Simulation summary

Q: What does hybrid DFT (HSE06) give for Re3Si (space group Pm-3n)?
A: The density of states within about 0.2 eV of the Fermi energy is 0.718 states/eV per atom.

Q: What does DFT (PBEsol) give for tetragonal RhAg4 (space group I4/m, tetragonal)?
A: The density of states within about 0.2 eV of the Fermi energy is 0.480 states/eV per atom.

Q: What does DFT (r2SCAN) give for AlB2-type CrB2 (+0.75% shear deformation between [1-100] and [11-20])?
A: The density of states within about 0.2 eV of the Fermi energy is 0.400 states/eV per atom, the average band velocity magnitude at E_F is 3.222 10⁵ m/s, the DOS spin polarization near E_F is 68.21 %, the maximum local spin moment is 2.079 Bohr magnetons, the E(ε) − E(0) is 0.335 meV atom⁻¹ and the shear stress τ is 1.796 GPa.
As measured, unstrained CrB2 (hexagonal C32 (AlB2-type), P6/mmm) has an ordered moment of 0.5 μB (single crystal, for Cr, neutron scattering).

Q: What does DFT (r2SCAN) give for In3Ga2N4As (space group R3m) (+0.75% uniaxial strain along [0001])?
A: The density of states within about 0.2 eV of the Fermi energy is 0.053 states/eV per atom, the E(ε) − E(0) is 0.515 meV atom⁻¹ and the σ_uniaxial (tensile > 0) is 1.510 GPa.

Task: estimate the DFT (r2SCAN) result for HfNbV2N4 (space group P3m1) (remark: doubtful: the average over energy may be far from the value at the Fermi level itself, and can even change the other way).
Answer: density of states within about 0.2 eV of the Fermi energy 0.268 states/eV per atom

Task: estimate the DFT (PBEsol) result for tetragonal Au2Cu2SnSb (space group I4mm, tetragonal) (under biaxial strain of +1% in the (001) plane).
Answer: density of states within about 0.2 eV of the Fermi energy 0.299 states/eV per atom and half-trace of the in-plane stress tensor (compression negative) 0.809 GPa

Task: estimate the DFT (r2SCAN) result for V6WSn (space group Pm-3) (on the lattice of V6WGe).
Answer: density of states within about 0.2 eV of the Fermi energy 0.729 states/eV per atom

Task: estimate the DFT-LDA result for cubic Ni4N (space group Pm-3m, cubic).
Answer: density of states within about 0.2 eV of the Fermi energy 1.711 states/eV per atom, DOS spin polarization near E_F -35.46 % and maximum local spin moment 0.571 Bohr magnetons

Q: What does DFT (PBEsol) give for tetragonal V8Rh (space group I4/mmm, tetragonal) (-1.2% [001] uniaxial strain)?
A: The density of states within about 0.2 eV of the Fermi energy is 1.133 states/eV per atom, the E(ε) − E(0) is 1.340 meV atom⁻¹ and the σ_uniaxial (tensile > 0) is -2.449 GPa.

Q: What does hybrid DFT (HSE06) give for orthorhombic MoPdGeSi (space group Pmn21, orthorhombic)?
A: The density of states within about 0.2 eV of the Fermi energy is 0.417 states/eV per atom.

Task: estimate the DFT (r2SCAN) result for tetragonal PbGe3 (space group P-4m2, tetragonal) (cell parameters taken from SnGe3).
Answer: density of states within about 0.2 eV of the Fermi energy 0.057 states/eV per atom

Task: estimate the DFT (r2SCAN) result for CaZr2Pt2 (space group I4/mmm).
Answer: density of states within about 0.2 eV of the Fermi energy 0.464 states/eV per atom

Task: estimate the mBEEF result for Sr2PdCu (space group R3m) (-1% biaxial strain in the (11-20) plane).
Answer: density of states within about 0.2 eV of the Fermi energy 0.656 states/eV per atom and average band velocity magnitude at E_F 4.821 10⁵ m/s

Q: What does vdW-DF give for D019 Ni3In (ε_biax = +4.5% in the (11-20) plane, all other strains zero)?
A: The density of states within about 0.2 eV of the Fermi energy is 1.502 states/eV per atom, the DOS spin polarization near E_F is -9.97 % and the maximum local spin moment is 0.052 Bohr magnetons.

Task: estimate the hybrid DFT (HSE06) result for rhombohedral Ca2Rh3P (space group R-3m, rhombohedral).
Answer: density of states within about 0.2 eV of the Fermi energy 0.381 states/eV per atom, arithmetic mean of the Voigt and Reuss shear moduli 54.73 GPa, Hill-averaged Young's modulus 144.5 GPa, C11 229.9 GPa, C12 74.99 GPa and C13 91.93 GPa

Task: estimate the DFT (PBEsol) result for orthorhombic YAu (space group Cmcm, orthorhombic).
Answer: density of states within about 0.2 eV of the Fermi energy 0.681 states/eV per atom, average band velocity magnitude at E_F 3.854 10⁵ m/s, direction-averaged ω_p 3.788 eV and product of resistivity and electron mean free path, averaged over directions 15.79 10⁻¹⁶ Ω m²

Task: estimate the HSE12s result for Hf2WAu (space group P4/mmm).
Answer: density of states within about 0.2 eV of the Fermi energy 0.675 states/eV per atom, average band velocity magnitude at E_F 4.568 10⁵ m/s, arithmetic mean of the Voigt and Reuss shear moduli 53.65 GPa, Hill-averaged Young's modulus 144.6 GPa, C11 239.9 GPa and C12 142.6 GPa

Task: estimate the DFT (r2SCAN) result for tetragonal PdAl4Si (space group P4/mmm, tetragonal).
Answer: density of states within about 0.2 eV of the Fermi energy 0.296 states/eV per atom

Q: What does PBEsol+SOC give for PdMn7 (space group Fm-3m) (-1% biaxial strain in the (001) plane) (remark: doubtful)?
A: The density of states within about 0.2 eV of the Fermi energy is 1.509 states/eV per atom.

Task: estimate the optB86b-vdW result for cubic CaZnAgIn (space group F-43m, cubic) (cell parameters taken from CaAuAgIn).
Answer: density of states within about 0.2 eV of the Fermi energy 0.346 states/eV per atom and average band velocity magnitude at E_F 8.731 10⁵ m/s

Q: What does DFT-LDA give for hexagonal BaAuSn (space group P-6m2, hexagonal)?
A: The density of states within about 0.2 eV of the Fermi energy is 0.455 states/eV per atom and the average band velocity magnitude at E_F is 4.918 10⁵ m/s.

Q: What does DFT-LDA give for hexagonal YAuSi (space group P63mc, hexagonal) (remark: doubtful: it relaxed to a cell whose proportions differ from the given one's by over 8%)?
A: The density of states within about 0.2 eV of the Fermi energy is 0.532 states/eV per atom.

Task: estimate the hybrid DFT (HSE06) result for alpha-ThSi2-type LaSi2 (space group I41/amd).
Answer: density of states within about 0.2 eV of the Fermi energy 0.333 states/eV per atom

Q: What does hybrid DFT (HSE06) give for rhombohedral Hf2TiN2 (space group R-3m, rhombohedral) (+3.38% shear deformation between [0001] and [1-100]) (remark: doubtful: the average over energy may be far from the value at the Fermi level itself, and can even change the other way)?
A: The density of states within about 0.2 eV of the Fermi energy is 0.277 states/eV per atom.

Task: estimate the DFT-LDA result for tetragonal Sr2PdAuN (space group P4/mmm, tetragonal) (cell parameters taken from Sr2PdCuN).
Answer: density of states within about 0.2 eV of the Fermi energy 0.303 states/eV per atom

Q: What does hybrid DFT (HSE06) give for InAl2 (space group R-3m)?
A: The density of states within about 0.2 eV of the Fermi energy is 0.315 states/eV per atom, the arithmetic mean of the Voigt and Reuss shear moduli is 10.76 GPa, the Hill-averaged Young's modulus is 29.93 GPa, the C11 is 67.81 GPa, the C12 is 42.18 GPa and the C13 is 30.72 GPa.

Q: What does DFT (PBEsol) give for tetragonal TbZnSn2 (space group P4/nmm, tetragonal)?
A: The density of states within about 0.2 eV of the Fermi energy is 1.949 states/eV per atom, the DOS spin polarization near E_F is -77.38 % and the maximum local spin moment is 5.881 Bohr magnetons.

Q: What does hybrid DFT (HSE06) give for Pb2SiC (space group P3m1)?
A: The density of states within about 0.2 eV of the Fermi energy is 0.333 states/eV per atom.

Task: estimate the AM05 result for monoclinic Ta4CN (space group C2/m, monoclinic).
Answer: density of states within about 0.2 eV of the Fermi energy 0.370 states/eV per atom

Q: What does hybrid DFT (HSE06) give for Ti3TaIn2 (space group P4/mmm) (at 7.5 GPa)?
A: The density of states within about 0.2 eV of the Fermi energy is 0.325 states/eV per atom.

Q: What does hybrid DFT (HSE06) give for trigonal Sc6O (space group P-31m, trigonal) (uniaxial strain ∥ [0001]: -4.5%, transverse dimensions constant)?
A: The density of states within about 0.2 eV of the Fermi energy is 1.029 states/eV per atom, the E(ε) − E(0) is 19.96 meV atom⁻¹ and the σ_uniaxial (tensile > 0) is -6.767 GPa.

Task: estimate the N12-SX result for tetragonal Sr3Zn (space group P4/mmm, tetragonal).
Answer: density of states within about 0.2 eV of the Fermi energy 0.644 states/eV per atom and average band velocity magnitude at E_F 5.307 10⁵ m/s